First-principles data

Task: estimate the MACE-MPA-0 (machine-learned potential) result for Ni3Pt (space group Pm-3m) (on the lattice of Ni3Fe).
Answer: bulk modulus B_0 366 GPa

Task: estimate the PET-MAD-S 1.6 (machine-learned potential) result for cubic Na3SI (space group No. 221).
Answer: bulk modulus B_0 19 GPa

Task: estimate the DFT (r2SCAN) result for tetragonal La2Sb (space group No. 139).
Answer: bulk modulus B_0 54 GPa

Q: What does PET-OMAD-S (machine-learned potential) give for rhombohedral B2Al5As5Sb2 (space group No. 160)?
A: The bulk modulus B_0 is 75 GPa.

Task: estimate the MACE-MPA-0 (machine-learned potential) result for anatase (TiO2).
Answer: bulk modulus B_0 176 GPa
Measurements on it find a bulk modulus of 183 GPa (anatase).

Q: What does DFT-LDA give for cubic RbAu (space group No. 221)?
A: The bulk modulus B_0 is 23 GPa.

Task: estimate the vdW-DF-C09 result for cubic Cs2HgTe (space group No. 225).
Answer: bulk modulus B_0 21 GPa

Task: estimate the DFT (PBE) result for fluorite-type SrCl2.
Answer: bulk modulus B_0 34 GPa
As measured, SrCl2 (Fm-3m) has a bulk modulus of 36.81 GPa (fluorite, 298 K, adiabatic, from single-crystal constants, Brillouin scattering elastic constants).

Q: What does MACE-MPA-0 (machine-learned potential) give for monoclinic ordered LiCl0.75Br0.25 (space group No. 12)?
A: The bulk modulus B_0 is 34 GPa.

Task: estimate the DFT-LDA result for hexagonal In3I2Br (space group No. 187).
Answer: bulk modulus B_0 20 GPa

Task: estimate the DFT (PBEsol) result for tetragonal CdAlS2F (space group No. 123) (with the lattice vectors of PbAlS2F).
Answer: bulk modulus B_0 72 GPa

Q: What does PET-OMat-S (machine-learned potential) give for orthorhombic FeCoPtNi (space group No. 47)?
A: The bulk modulus B_0 is 178 GPa.

Task: estimate the PET-OMat-S (machine-learned potential) result for trigonal Y3Sc2GaN6 (space group No. 156).
Answer: bulk modulus B_0 169 GPa

Q: What does PET-MAD-S 1.6 (machine-learned potential) give for RbTe2Se6 (space group R-3m)?
A: The bulk modulus B_0 is 22 GPa.

Q: What does vdW-DF-C09 give for hexagonal B2NP (space group No. 187)?
A: The bulk modulus B_0 is 106 GPa.

Q: What does DFT (PBEsol) give for tetragonal NbN (space group No. 109)?
A: The bulk modulus B_0 is 339 GPa.
As measured, NbN (hexagonal epsilon-NbN, P63/mmc) has a bulk modulus of 360 GPa (powder, synchrotron XRD in diamond-anvil cell).

Q: What does DFT (PBEsol) give for Cu3Au-type MnNi3?
A: The bulk modulus B_0 is 207 GPa.

Task: estimate the MACE-MPA-0 (machine-learned potential) result for PdNi3SiGe3 (space group Pm).
Answer: bulk modulus B_0 132 GPa

Q: What does PET-OMat-S (machine-learned potential) give for hexagonal NbMnFe4 (space group No. 187)?
A: The bulk modulus B_0 is 106 GPa.

Q: What does PET-OMat-S (machine-learned potential) give for trigonal ordered Sc0.5Al0.5N (space group No. 156) (pressure: 5 GPa)?
A: The bulk modulus B_0 is 171 GPa.

Task: estimate the MACE-MPA-0 (machine-learned potential) result for WC-type ZrS (space group P-6m2).
Answer: bulk modulus B_0 194 GPa

Q: What does optB88-vdW give for cubic ordered Si0.5Ge0.5 (space group No. 216) (with the lattice vectors of SiSn)?
A: The bulk modulus B_0 is 15 GPa.

Q: What does DFT (r2SCAN) give for TiSi (space group Fm-3m)?
A: The bulk modulus B_0 is 120 GPa.

Q: What does MACE-MPA-0+D3(BJ) (machine-learned potential) give for LaScTe3 (space group P3m1) (on the lattice of LaAlTe3)?
A: The bulk modulus B_0 is 36 GPa.